DFT results

PBEsol run on Ag2SSnTe3Zn in Cm finished: volume per atom = 28.7 A^3/atom
r2SCAN run on FeSbZr in P6_3mc (remark: doubtful) finished: formation enthalpy = -0.40 eV per atom
PBEsol run on LaOPPt in P4/nmm finished: unit-cell parameter a = 4.178 Å, cell length c = 8.019 Å, mass density = 9.038 g/cm^3, mean NN distance = 2.388 Å
PBEsol run on CoNi7Pd3Pt in Pmm2 finished: volume per atom = 12.0 A^3/atom
PBEsol run on HfS2SnTe2 in Imma, +2.4% biaxial strain in the (001) plane finished: volume per atom = 27.2 A^3/atom
HSE06 run on CN2Zn in P6_3/mmc finished: calculated energy gap = 3.15 eV [expt.: CN2Zn (I-42d): band gap = 4.32 eV (indirect gap)]
TPSS run on GeTi in P6_3/mmc finished: density of electronic states g(E) within roughly 0.2 eV on either side of the Fermi level = 0.280 states/eV per atom, mean carrier speed at the Fermi energy = 3.443 10⁵ m/s
HSE06+D3 run on Ga2Te5 in Cmc2_1 finished: longest Ga–X distance (X = first-shell neighbor) = 2.688 Å
PBEsol+D3(BJ)+SOC run on δ-AuSn in P63/mmc finished: density of electronic states g(E) within roughly 0.2 eV on either side of the Fermi level = 0.347 states/eV per atom, mean carrier speed at the Fermi energy = 10.73 10⁵ m/s
GLLB-SC run on Ba2PbS4Sr in P2/m, on the lattice of Ba2SrCaS4 finished: calculated lowest direct bandgap = 4.084 eV
PBEsol+D3(BJ) run on rhombohedral As, -2.4% biaxial strain in the (0001) plane (remark: doubtful: it relaxed to a cell whose proportions differ from the given one's by over 8%) finished: lowest Γ-point phonon frequency excluding acoustic modes (imaginary reported as negative) = 176.6 1/cm
HSE06 run on GaNi5Se2 in I4/mmm, -3% biaxial strain in the (001) plane, other dimensions held finished: calculated energy gap = 0.00 eV
r2SCAN run on Cu2HgSe2SiTe2 in Aem2 finished: directionally averaged hole effective mass (harmonic mean) = 0.201 mₑ, relative energy E_rel (reference: Fmm2 ordering) = 26.73 meV atom⁻¹
HSE12s run on CaMg2Pt in Cmcm finished: calculated energy gap = 0.00 eV
revPBE0 run on InGa4P5 in Cm finished: calculated lowest direct bandgap = 3.031 eV
r2SCAN run on LiO4ScZn2 in Aem2 finished: volume per atom = 12.0 A^3/atom
HSE06+D3 run on Se2Si in Ibam, at 2 GPa finished: volume per atom = 25.7 A^3/atom [expt.: Se2Si (Ibam) at ambient pressure: volume = 28.28 Å³/atom (diffraction)]
optB88-vdW run on IrO4Sr2 in P2/m finished: calculated energy gap = 0.00 eV [expt.: IrO4Sr2 (I41/acd): band gap = 0.24 eV]
r2SCAN run on AsCo3O8 in R-3m, at 10 GPa finished: net magnetic moment μ = 0.17 μB/atom
PBEsol run on FeMn2NPd in P4/mmm finished: mass density = 8.498 g/cm^3, mean NN distance = 2.061 Å, unit-cell parameter a = 3.859 Å, cell length c = 3.755 Å, mean Mn-site bond distance (CN = 2) = 1.929 Å
rSCAN run on RuCo3Ag in R3m, at 8 GPa finished: density of electronic states g(E) within roughly 0.2 eV on either side of the Fermi level = 0.826 states/eV per atom, spin polarization near the Fermi level = -34.62 %, highest spin moment of any atom = 1.973 Bohr magnetons
PBEsol run on AlB3N4 in Amm2 (remark: doubtful) finished: directionally averaged hole effective mass (harmonic mean) = 1.478 mₑ
SCAN run on Cl3KZr in P6_3/mmc (remark: doubtful: it includes the strain energy of another functional's geometry) finished: formation enthalpy = -1.89 eV per atom
r2SCAN run on Cs2SiZn in Cmcm, -3% biaxial strain in the (001) plane finished: volume per atom = 36.8 A^3/atom